Simulation summary

With r²SCAN, we obtain for Nb2MoO6 in Pna21, no. 33 a volume per atom of 11.7 Å³ per atom.
Calculations on CuNi4Se5 in Pmma, no. 51 with r2SCAN+rVV10 yield a volume per atom of 16.6 Å³ per atom.
With r2SCANh, we obtain for KNi2O4 in P21/m, no. 11 a volume per atom of 12.3 Å³ per atom.
When SO2 (Aea2) is measured, the volume is 18.45 Å³/atom (143 K, diffraction). With r2SCAN+rVV10, we obtain for SO2 in Aea2, no. 41 a volume per atom of 17.0 Å³ per atom.
Calculations on CaLa2IrO6 in C2/m, no. 12 with r²SCAN yield a volume per atom of 13.7 Å³ per atom.
Calculations on Ir2MoO7 in P21/c, no. 14 with r2SCAN+rVV10 yield a volume per atom of 11.4 Å³ per atom.
With r²SCAN, we obtain for ReC in P-6m2, no. 187 a volume per atom of 10.0 Å³ per atom.
Calculations on Au5BO4 in P2/c, no. 13 with r²SCAN yield a volume per atom of 14.2 Å³ per atom.
Calculations on CmPS3 in P-1, no. 2 with r2SCAN+rVV10 yield a volume per atom of 24.5 Å³ per atom.
With r²SCAN, we obtain for Ge2Si in P-3m1 a volume per atom of 21.9 Å³ per atom.
With r2SCAN+U, we obtain for TiNb2O5 in P-1 a volume per atom of 11.9 Å³ per atom.
With r2SCAN+rVV10, we obtain for LiY2TaS6 in P21/c (no spin) a volume per atom of 19.4 Å³ per atom.
With r²SCAN, we obtain for Ti2Nb7S14 in Cmcm a volume per atom of 18.3 Å³ per atom.
With r²SCAN, we obtain for La13Gd3O23 in P3m1, no. 156 a volume per atom of 16.4 Å³ per atom.
With r2SCAN+rVV10, we obtain for CaAs2O6 in P-31m, no. 162 a volume per atom of 11.4 Å³ per atom.
Calculations on Gd3CuO6 in P-1, no. 2 with r2SCAN+U yield a volume per atom of 13.4 Å³ per atom.